DFT results

Experimentally, Cu2SrGeS4 (trigonal) has a band gap of 2.8 eV.
Q: What does HSE06 give for Cu₂SrGeS₄ (P3₂21)?
A: The calculated band gap Eg is 2.40 eV.

Q: What does r2SCAN give for Gd₂Cs₂Sb₂Se₉ (100) (C2/m)?
A: The H₂ adsorption energy ΔE_ads in the molecular state from r2SCAN is -0.10 eV.

Task: estimate the RPA, on RPBE's structures result for L10 PtMn (101).
Answer: RPA adsorption energy of H -0.42 eV

Q: What does r2SCAN give for Zn₃Ir₄Si (I4/mmm)?
A: The V/N is 13.3 Å³ per atom.

Task: estimate the r2SCAN result for Mn₃Mg₂O₈ (C2/m).
Answer: elastic shear modulus 60 GPa and Young's modulus 159 GPa

Q: What does r2SCAN give for a neutral Se vacancy (V_Se) in AlLiGeSe₄ (I4̄) (Se-rich)?
A: The defect formation energy is 2.24 eV.

Q: What does r2SCAN give for Ga₂Pd₉Ta (P4/mmm)?
A: The magnetization M is 0.00 μB/atom.

Task: estimate the r2SCAN result for antiperovskite TlTi₃C.
Answer: V/N 15.3 Å³ per atom

Q: What does r²SCANh give for ordered Rb₂LiIn₀.₁₂₅Al₀.₈₇₅H₆ (C2/m)?
A: The V/N is 14.8 Å³ per atom.

Q: What does r2SCAN give for Zr₂MgN₃ (Pnma)?
A: The ρ is 5.96 g cm⁻³, the decomposition energy ΔEd (compound minus competing phases) is 5 meV atom⁻¹, the energy of cohesion is 6.31 eV atom⁻¹ and the density of states at the Fermi energy is 0.16 per eV per atom.

Task: estimate the r²SCAN+D4 result for Li₂C₂O₂N₈·4H₂O (P1̄).
Answer: formation enthalpy -0.59 eV atom⁻¹

When ZnCaOS (P63mc) is measured, the band gap is 4.27 eV (powder, diffuse reflectance).
Q: What does HSE06 give for ZnCaOS (P6₃mc)?
A: The calculated band gap Eg is 3.96 eV.

Task: estimate the r2SCAN result for FeSm₂BaS₅ (112) (I4/mcm) (remark: on (112), C next to Fe, O to Fe and Sm).
Answer: energy of dissociatively adsorbed CO₂ with adjacent fragments, using the r²SCAN functional 0.87 eV

Task: estimate the r2SCAN result for LaSb₃S₆ (100) (P2₁/m).
Answer: surface energy γ 0.15 J m-2

Q: What does r2SCAN give for SnFe₅ (Cmmm)?
A: The magnetization M is 2.18 μB/atom.

Task: estimate the HSE06 result for CuAu-ordered CuInTe2 (P-4m2).
Answer: magnetization M 0.00 μB/atom

Q: What does a search for surface states (r²SCAN+rVV10) give for chalcopyrite CdSnP2 (I-42d) (remark: may differ on a face or cut of like energy)?
A: The calculated in-gap extent of unoccupied surface states below the bulk CBM is 0.00 eV, the calculated intrusion of filled surface bands into the bulk gap is 0.00 eV and the calculated portion of the bandgap spanned by surface states is 0.00 eV.

Q: What does r²SCAN+rVV10 give for TiZnN₂ (Pna2₁)?
A: The bulk modulus B is 174 GPa.

As measured, InSb (F-43m) has a band gap of 0.18 eV (sphalerite, at Γ) and a density of 5.775 g/cm³ (cubic, 300 K).
Task: estimate the r²SCANh result for InSb-I.
Answer: calculated direct band gap 0.47 eV, ρ 5.64 g cm⁻³ and decomposition energy ΔEd (compound minus competing phases) -268 meV atom⁻¹

Q: What does G0W0 with the Bethe-Salpeter equation (from r²SCAN) give for Hf₁₂HgCa₇O₃₂ (Cm)?
A: The calculated Eg^opt (G0W0+BSE) is 4.27 eV and the calculated excitonic binding energy entering the optical bandgap is 1.01 eV.

Q: What does r2SCAN give for Mn2FeB2 (Cmmm)?
A: The weighted surface energy of the Wulff shape is 2.64 J m-2, the largest {hkl} Wulff area fraction is 41 %, the degree of flatness of the equilibrium particle shape is 1.008, the elongation of the Wulff polyhedron is 1.01, the equilibrium crystal shape (ECS) sphericity Ψ is 0.94 and the formation energy at a particle size of 5 nm is -0.118 eV atom⁻¹.

Task: estimate the r2SCAN result for Ta2Ga (P42/mnm).
Answer: weighted surface energy of the Wulff shape 2.463 J m-2, degree of flatness of the equilibrium particle shape 1, elongation of the Wulff polyhedron 1.03, equilibrium crystal shape (ECS) sphericity Ψ 0.97 and formation energy at a particle size of 5 nm 0.041 eV atom⁻¹

Experiment gives AgAsS2 (phase not stated) a smallest direct gap of 2.14 eV (293 K, photoconductivity spectral maximum).
Q: What does evGW0 from r²SCAN give for AgAsS₂ (R3̄)?
A: The evGW0 direct band gap is 2.52 eV.

Task: estimate the r2SCAN result for Rh₄Ca₃Ge₄ (I4̄3m).
Answer: V/N 19.6 Å³ per atom

Task: estimate the r²SCAN+rVV10 result for IrNi₂ (Cmcm) (remark: the magnetic order is undecided).
Answer: magnetization M 0.61 μB/atom

Task: estimate the r²SCAN+rVV10 result for Dy2CdS4 (Fd-3m).
Answer: V/N 25.0 Å³ per atom

Task: estimate the r2SCAN result for BiLiGe₃Te₅ (101̄7) (R3m).
Answer: surface energy γ 0.26 J m-2

Q: What does r2SCAN give for Bi₂Pd₃As (Cmc2₁)?
A: The elastic shear modulus is 26 GPa and the Young's modulus is 72 GPa.

Task: estimate the r2SCAN result for GaSrSbO₅ (100) (C2/c).
Answer: surface energy γ 1.11 J m-2

Q: What does r²SCAN+rVV10 give for Sn₂Na₂Se₃ (P2₁/c)?
A: The V/N is 27.0 Å³ per atom.

Task: estimate the PBEsol result for HfScN₂ (R3̄m).
Answer: formation enthalpy -2.06 eV atom⁻¹

Task: estimate the r²SCAN+U+rVV10 result for W₅Li₇O₁₆ (P1).
Answer: elastic shear modulus 57 GPa and Young's modulus 143 GPa